Simulation summary

Calculations on AgAsSe2 in R-3m with DFT (PBEsol) yield a length of lattice vector a of 3.865 Å and a c of 19.063 Å. Experimentally, it has a = 3.915, c = 20.376 Å (diffraction).

Calculations on rock-salt CsH in Fm-3m with BEEF-vdW, with its ensemble's spread yield an enthalpy of formation of -0.22 eV per atom. As measured, it has a formation enthalpy of -54.2 kJ/mol (rock-salt, 298 K).

Calculations on gadolinium orthoferrite perovskite with r2SCAN meta-GGA (remark: in its own antiferromagnetic order) yield a magnetization M of 0.00 μB per atom. In experiments on GdFeO3 (Pnma), the saturation moment per atom is 0.0098 μB (orthoferrite, in a saturating field, weak ferromagnetic moment of canted antiferromagnet).

Calculations on monoclinic sodium hexafluoroaluminate with HSE06 hybrid DFT yield a calculated electronic band gap of 9.18 eV.

Calculations on lithium fluoride with B3LYP yield a TO(Γ) frequency of 270 cm^-1. As measured, it has a zone-centre TO phonon of 306 cm⁻¹ (295 K, main oscillator of two-oscillator fit, infrared reflectivity oscillator fit).

With optB86b-vdW, we obtain for jadarite B3HLiNaO8Si a bulk modulus of 58 GPa.

With RPBE, we obtain for BaNd2CuO5 in P4/mbm (remark: in its own antiferromagnetic order; 4f moments left out) a magnetization M of 0.00 μB per atom.

With revTPSS, we obtain for sulvanite Cu3S4V a length of lattice vector a of 5.355 Å. In experiments on Cu3S4V (P-43m), a = 5.391 Å (sulvanite, X-ray diffraction).